Task: estimate the PBE result for the (11-20) surface of GaAlNP [P3m1] (3.5 Å film).
Answer: ionisation energy 5.6 eV

Task: estimate the PBEsol result for the (001) face of trirutile Ta$_2$MgO$_6$ (4.6 Å thick layer).
Answer: ionisation energy 7.3 eV

Task: estimate the PBE result for the (111) face of PtS$_2$ [Pa$\bar{3}$, No. 205] (10.1 Å thick layer).
Answer: ionisation energy 6.0 eV

Q: What does PBE give for the (100) surface of CsRbGa2S4 [C2] (10.6 Å film)?
A: The ionisation energy is 5.1 eV.

Q: What does PBEsol give for the (11-20) surface of Al2O3 [R3m] (7.5 Å film)?
A: The ionisation energy is 6.7 eV.

Q: What does HSE06@PBE give for the (010) surface of Ga2GeSiO7 [Cm] (4.1 Å film)?
A: The ionisation energy is 7.7 eV.

Task: estimate the revPBE result for the (110) face of zinc-blende GaP [F$\bar{4}$3m, No. 216] (15.6 Å thick layer).
Answer: ionisation energy 5.3 eV
Experimentally, it has an ionisation energy of 5.98 eV (single crystal, (110) face, 1x1 surface).

Task: estimate the PW91 result for the (110) face of zinc-blende SiGe (hydrogen-terminated film, 3.9 Å thick).
Answer: ionisation energy 5.1 eV

Q: What does r²SCAN give for the (0001) face of AgLi$_2$P [P6$_3$/mmc, No. 194] (3.8 Å thick layer)?
A: The ionisation energy is 1.9 eV.

Task: estimate the PBEsol result for the (100) face of BPS$_4$ [I$\bar{4}$, No. 82] (10.6 Å thick layer).
Answer: ionisation energy 5.6 eV

Q: What does HSE06 give for the (100) surface of Ga3PSb2 [I-4m2] (6.3 Å film) (remark: doubtful: the step to a band edge, which was taken from another method's bands, may not hold here)?
A: The ionisation energy is 5.0 eV.

Task: estimate the rev-vdW-DF2 result for an isolated sheet of InSbSeTe$_2$ [R3m, No. 160] (layer count 1) (remark: doubtful).
Answer: ionisation energy 5.0 eV

Task: estimate the HSE06@PBE result for the (010) face of Zn$_3$Mg$_3$SSe$_5$ [Cm, No. 8] (12.3 Å thick layer).
Answer: ionisation energy 6.7 eV

Task: estimate the PBE result for the (001) face of thenardite-type Ag$_2$SO$_4$ (6.1 Å thick layer).
Answer: ionisation energy 6.5 eV

Task: estimate the PBE+D3(BJ) result for an isolated sheet of WSSe [Pm, No. 6] (2-layer) (remark: doubtful).
Answer: ionisation energy 5.0 eV

Task: estimate the PBEsol result for the (10$\bar{1}$0) face of β-CuCl (10.0 Å thick layer).
Answer: ionisation energy 5.5 eV

Task: estimate the PBE result for the (10$\bar{1}$0) face of wurtzite ZnO [P6$_3$mc, No. 186] (5.7 Å thick layer).
Answer: ionisation energy 5.8 eV
Experiment gives it an ionisation energy of 7.82 eV ((10-10) face).

Task: estimate the LDA result for an isolated sheet of ZnSn$_3$O$_4$ [Pmm2, No. 25] (layer count 1) (remark: doubtful).
Answer: ionisation energy 5.2 eV

Task: estimate the HSE06@PBE result for the (110) face of B3 AlAs (6.0 Å thick layer).
Answer: ionisation energy 5.8 eV
In the lab, AlAs (F-43m) shows an ionisation energy of 6 eV.

Task: estimate the HSEsol result for the (010) surface of ZrTiO4 [P21/m] (7.7 Å film).
Answer: ionisation energy 8.5 eV

Q: What does LDA give for the (0001) face of layered hexagonal AlN (6.3 Å thick layer)?
A: The ionisation energy is 5.7 eV.
Measurements on AlN (P63mc) find an ionisation energy of 9.5 eV (air-exposed epitaxial film, unchanged after sputter and anneal, synchrotron ARUPS).

Q: What does LDA give for an isolated sheet of Sb$_4$Se$_3$Te$_3$ (remark: doubtful)?
A: The ionisation energy is 5.1 eV.

Task: estimate the LDA result for an isolated sheet of InS.
Answer: ionisation energy 6.6 eV

Q: What does HSE06@PBE give for the neutral S vacancy in a sheet of GaS (supercell of 36 atoms) (remark: doubtful)?
A: The ionisation energy is 6.2 eV.